HSE06 predicts that hexagonal Hf-Cu-Sn compound HfCuSn in P-6m2, #187 has an atomic volume of 18.5 Å³/atom. PET-OMat-S (machine-learned potential) gives ScAgSe2 in P3m1 an atomic volume of 24.3 Å³/atom. LDA gives tetragonal BiLaO₂S in I4mm, #107 an atomic volume of 17.6 Å³/atom. PET-MAD-S 1.6 (machine-learned potential) gives calcite-type scandium borate in R-3c, #167 an atomic volume of 10.0 Å³/atom. Experiment gives it a volume of 9.93 Å³/atom (diffraction). SCAN+rVV10 gives triclinic Sb₂SnSe₅ in P1, #1 an atomic volume of 33.2 Å³/atom. r²SCAN+D3(BJ) gives monoclinic Ca₃Sr₃GeO₈ in C2/m, #12 ((001) plane strained biaxially by -3%) an atomic volume of 14.5 Å³/atom. PET-OMAD-S (machine-learned potential) predicts that NbCo2Cu in Fm-3m has an atomic volume of 12.1 Å³/atom. GGA-PBEsol predicts that Zr2Ti2PbSb in I4mm has an atomic volume of 20.5 Å³/atom. HSE06 predicts that orthorhombic BiScAs₂O₈ in Pnc2, #30 has an atomic volume of 11.9 Å³/atom. EAM (force field) gives orthorhombic Fe-Ni compound FeNi₄ in Immm, #71 ((100) plane strained biaxially by -1.5%) an atomic volume of 10.4 Å³/atom. GGA-PBEsol predicts that Mg3Sr in Fm-3m has an atomic volume of 27.5 Å³/atom. PET-OMAD-S (machine-learned potential) predicts that monoclinic bismuth selenide (Bi₂Se₃) in P2₁/m, #11 has an atomic volume of 30.0 Å³/atom. When Bi2Se3 (R-3m) is measured, the volume is 28.38 Å³/atom (diffraction). BEEF-vdW predicts that cubic Na₃AuO (sodium gold oxide) in Pm-3m, #221 has an atomic volume of 19.9 Å³/atom. GGA-PBEsol predicts that orthorhombic GaIn₅P₄Sb₂ in C222, #21 (+1% [010] uniaxial strain) has an atomic volume of 27.3 Å³/atom. LDA predicts that MgCd3Se4 in P-43m has an atomic volume of 26.7 Å³/atom. r²SCAN gives tetragonal Hf-Pt-Pd-Zn compound HfPtPdZn in I-4m2, #119 an atomic volume of 15.9 Å³/atom.